Computed values

NiAg (Cmmm, no. 65)
functional: DFT (PBE)
mean Fermi velocity: 2.864 10⁵ m/s
largest spin moment on one atom: 0.399 μB

magnesium tin nitride (P3m1, no. 156), at 8 GPa
functional: DFT (PBEsol)
remark: without LO-TO splitting
highest zone-center phonon: 689 cm-1

Sr2PdO3 (Immm)
functional: DFT (PBEsol)
calculated smallest direct gap: 0.521 eV

CaPdF6 (R-3, no. 148)
functional: DFT (PBE)
remark: doubtful
lattice constant a: 5.468 Å
experimental value: a = 5.19, c = 14.59 Å (diffraction)